Calculated properties

r²SCAN run on intermetallic Sc5Rh2 [C2/c] finished: crystallographic density D_x = 4.84 g cm⁻³, energy relative to competing phases = 19 meV per atom, energy of cohesion = 5.05 eV/atom, density of states at the Fermi energy = 1.02 per eV per atom
r²SCAN run on LaCoSi2 [Cmcm] finished: modulus of elasticity in shear = 62 GPa, modulus of elasticity in tension = 156 GPa
r2SCANh run on GdZn6Sn5Sb2As9S [P1] finished: formation energy from the elements = -0.34 eV/atom
r²SCAN run on intermetallic Ti3Co2Au3 [P4/mmm] finished: crystallographic density D_x = 11.59 g cm⁻³, energy relative to competing phases = 109 meV per atom, energy of cohesion = 4.54 eV/atom, density of states at the Fermi energy = 0.53 per eV per atom
r²SCAN run on iridium copper boride Ir2CuB [P63/mmc] finished: net magnetic moment μ = 0.00 μB/atom
HSE06 run on terbium gallium aluminum oxide Tb2GaAlO6 [P21/c] finished: average volume per atom = 10.6 Å³ per atom
RPBE run on Lu6Y6Ni2CuGa3Ge6 [P21/m], (001) slab (remark: on (001), next to Cu and Y) finished: activation barrier E_a for N2(ads) dissociation calculated with the RPBE functional = 1.09 eV, DFT-RPBE transition state energy for dissociative chemisorption of N2 = -0.25 eV
r2SCAN, with HSE06's ε∞ run on FeSi22O44(PO4) [P1] finished: max. Gamma-point phonon frequency (incl. LO/TO splitting) = 1259 cm^-1
r²SCAN run on ruthenium gallium aluminum germanide Ru4GaAl4Ge [P4mm] finished: crystallographic density D_x = 7.97 g cm⁻³, energy relative to competing phases = 19 meV per atom, energy of cohesion = 5.25 eV/atom, density of states at the Fermi energy = 0.13 per eV per atom
r²SCAN run on manganese iridium boride Mn2IrB2 [Cmmm] finished: highest magnetic moment on any atom = 2.83 μB, magnetization = 0.00 T, magnitude of the spin polarization at the Fermi level = 0.00 %, energetic preference for ferromagnetism over the lowest-lying alternative ordering = -12 meV per magnetic atom
r2SCAN+rVV10 run on Ti4ON [I41md] finished: crystallographic density D_x = 5.04 g cm⁻³, energy relative to competing phases = 23 meV per atom, energy of cohesion = 6.30 eV/atom, density of states at the Fermi energy = 0.44 per eV per atom
PBEsol run on δ-MoN [P63mc] finished: average volume per atom = 9.8 Å³ per atom [experiment: volume = 10.01 Å³/atom (diffraction)]
r²SCAN run on Zr5CN4 [I4/m], Cu in dilute solid solution finished: enthalpy of solution of Cu = 1.83 eV, dissolution energy of copper at saturation = 1.83 eV, Cu solute misfit volume ΔV = -1.1 Å^3, solution enthalpy difference (at saturation minus from the element) = 0.00 eV
r2SCAN+rVV10 run on La3Bi5O8I4Cl4 [Pmm2] finished: net magnetic moment μ = 0.00 μB/atom
the study of doping limits (r2SCAN, against HSE06's band edges) run on Ag2Ga2SeS3 [C2] finished: depth of the n-type pinning level below the bottom of the conduction band = 0.53 eV, p-type doping limit above the VBM = -0.02 eV
derived from the study of a defect (r2SCAN, against HSE06's band edges), and from the study of self-trapping (r2SCAN, with the carrier's self-interaction removed) run on cesium aluminum titanium oxide CsAlTiO4 [Pna21] finished: reaction energy for replacement of a hole by a proton = -1.62 eV